DFT results

## Li4Ir2PdPt2 [R-3m, #166]
r2SCAN+rVV10 results
average volume per atom: 13.5 Å³/atom

## Li2PdAl [F-43m]
r2SCAN results
average volume per atom: 14.0 Å³/atom
observed: volume 13.72 Å³/atom (diffraction)

## La3GaN [Cmcm, #63]
r2SCAN results
average volume per atom: 25.9 Å³/atom

## Ba2GaH6(BH4) [R3m, #160]
PBE results
average volume per atom: 11.3 Å³/atom

## Ba3TiO4(O2) [P4/mmm, #123]
r2SCAN results
average volume per atom: 16.3 Å³/atom

## AgAlGeSe4 [I-4, #82]
r2SCAN+rVV10 results
average volume per atom: 25.4 Å³/atom

## NaTl2BiF6 [Fm-3m, #225]
r2SCAN results
average volume per atom: 17.9 Å³/atom

## Li3La [Cmcm, #63]
r2SCAN results
average volume per atom: 25.4 Å³/atom